Computed values

Q: What does SevenNet-l3i5+D3(BJ) (machine-learned potential) give for ZrGeO4 (space group Cmmm)?
A: The bulk modulus is 213 GPa.
In experiments on ZrGeO4 (I41/a), the bulk modulus is 238 GPa.

Q: What does PET-OMAD-S (machine-learned potential) give for ZrNbN2 (space group P-3m1, trigonal)?
A: The bulk modulus is 266 GPa.

Task: estimate the PBE result for face-centered cubic ruthenium.
Answer: bulk modulus 307 GPa
Measurements on Ru (P63/mmc) find a bulk modulus of 310.6 GPa (single crystal, 298 K, Reuss value from single-crystal elastic constants).

Task: estimate the SevenNet-0 (machine-learned potential) result for GeHfO4 (space group Cmmm, orthorhombic).
Answer: bulk modulus 206 GPa
In the lab, GeHfO4 (I41/a) shows a bulk modulus of 242 GPa (high-pressure angle-dispersive powder X-ray diffraction).

Q: What does PBE give for CoAg (space group P4/nmm, tetragonal)?
A: The bulk modulus is 118 GPa.

Q: What does MACE-MPA-0 (machine-learned potential) give for WRu2Al (space group Fm-3m, cubic)?
A: The bulk modulus is 300 GPa.

Task: estimate the PBE result for ordered Al0.75In0.25 (space group Pm-3m, cubic).
Answer: bulk modulus 60 GPa

Q: What does MACE-MPA-0 (machine-learned potential) give for MnNiCo6 (space group P4/mmm, tetragonal)?
A: The bulk modulus is 165 GPa.

Q: What does PBEsol give for Ga3PAs2 (space group P3m1, trigonal)?
A: The bulk modulus is 75 GPa.

Q: What does PBE give for Sn2Cu (space group Fm-3m, cubic)?
A: The bulk modulus is 66 GPa.

Task: estimate the PBE result for indium antimonide (InSb) (lattice parameters set to GaSb values).
Answer: bulk modulus 87 GPa
When unstrained InSb (zincblende, F-43m) is measured, the bulk modulus is 47 GPa.

Task: estimate the r2SCAN result for aluminum (Al).
Answer: bulk modulus 93 GPa
When it is measured, the bulk modulus is 70 GPa (approximate).